First-principles data

Task: estimate the GGA-PBEsol result for titanium orthosilicate (TiSiO4) (P6_3mc, hexagonal).
Answer: calculated Eg^dir 4.094 eV

Q: What does HSE give for the K2SrCd2O4(010) surface (C2/m, monoclinic) (3.7 Å thick film)?
A: The calculated Eg^dir is 2.631 eV.

Q: What does HSE give for the high-pressure uranium(VI) oxide(100) surface (10.4 Å thick film)?
A: The calculated Eg^dir is 3.684 eV.
As measured, bulk UO3 (P21) has a band gap of 2.17 eV (experimental value quoted from Idriss).

Task: estimate the r²SCAN result for the Cd3S2Te(010) surface (Fdd2, orthorhombic) (12.8 Å thick film).
Answer: calculated Eg^dir 1.734 eV

Q: What does HSEsol give for a sheet of ZrSHBr (R3m) (2 layers)?
A: The calculated Eg^dir is 1.364 eV.

Q: What does HSE give for the In3Ga2P3Sb2(010) surface (Cm, monoclinic) (4.2 Å thick film)?
A: The calculated Eg^dir is 2.341 eV.

Q: What does HISS give for the Na2ThF6(10-10) surface (P321, trigonal) (5.2 Å thick film)?
A: The calculated Eg^dir is 9.266 eV.

Task: estimate the MS1 result for the (001) face of silver antimony sulfide (AgSbS2) (P2/c, monoclinic) (10.8 Å thick film).
Answer: calculated Eg^dir 1.572 eV
Experimentally, bulk AgSbS2 (miargyrite, monoclinic, Cc) has a band gap of 1.72 eV (powder, diffuse reflectance spectroscopy).

Task: estimate the r²SCAN result for the Tl2S2Te(110) surface (Cmc2_1, orthorhombic) (5.9 Å thick film).
Answer: calculated Eg^dir 1.731 eV

Task: estimate the HSE result for the (001) surface of Na2Li2HfO4 (C2/m) (12.2 Å film).
Answer: calculated Eg^dir 4.274 eV

Q: What does HSE06+D3(BJ) give for a sheet of Hf4ZrS4Se6 (Cm, monoclinic) (2-layer slab)?
A: The calculated Eg^dir is 1.431 eV.

Q: What does DFT-LDA give for a sheet of Hf2ZrS4Se2 (Cm) (1 layer)?
A: The calculated Eg^dir is 0.828 eV.

Q: What does HISS give for the SrLaAgSTe2(010) surface (Cmcm, orthorhombic) (21.6 Å thick film)?
A: The calculated Eg^dir is 2.040 eV.

Q: What does HSE give for the Na2LiPSe4(100) surface (I-4, tetragonal) (7.1 Å thick film)?
A: The calculated Eg^dir is 2.955 eV.

Q: What does r²SCAN give for Li2BaSrBi2 (P-3m1, trigonal)?
A: The calculated Eg^dir is 1.120 eV.

Q: What does HISS give for the HgZn3S3Se(11-20) surface (R3m, rhombohedral) (7.8 Å thick film)?
A: The calculated Eg^dir is 3.053 eV.

Task: estimate the HSE03 result for the AgCd2GaSe4(010) surface (Cm, monoclinic) (6.3 Å thick film).
Answer: calculated Eg^dir 2.041 eV
As measured, bulk AgCd2GaSe4 (Pmn21) has a band gap of 1.7 eV (293 K, optical absorption edge).

Task: estimate the HISS+SOC result for the Cs2RuO2Cl4(101) surface (I4/mmm, tetragonal) (11.6 Å thick film).
Answer: calculated Eg^dir 3.961 eV

Q: What does HSE give for the LaBiO3(010) surface (P2_1/c, monoclinic) (12.7 Å thick film) (remark: doubtful: the cells may differ in a second way, such as a distortion that only some of them made, so their differences needn't come from the stated change)?
A: The calculated Eg^dir is 3.479 eV.

Task: estimate the HSE result for the (100) surface of FrNa2P (Pmmn) (5.0 Å film).
Answer: calculated Eg^dir 0.818 eV

Q: What does GGA-PBEsol give for the Mg2AgAlSe4(100) surface (I-42m, tetragonal) (5.9 Å thick film)?
A: The calculated Eg^dir is 1.479 eV.

Task: estimate the HISS result for the (110) face of hafnium monosulfide (HfS) (I4_1md, tetragonal) (8.3 Å thick film).
Answer: calculated Eg^dir 0.297 eV

Q: What does HSE06+D3 give for a sheet of InGaSeTe (P3m1, trigonal) (3-layer slab)?
A: The calculated Eg^dir is 0.702 eV.

Q: What does HSEsol give for the CsAlSe2(001) surface (C2/c, monoclinic) (5.5 Å thick film)?
A: The calculated Eg^dir is 3.458 eV.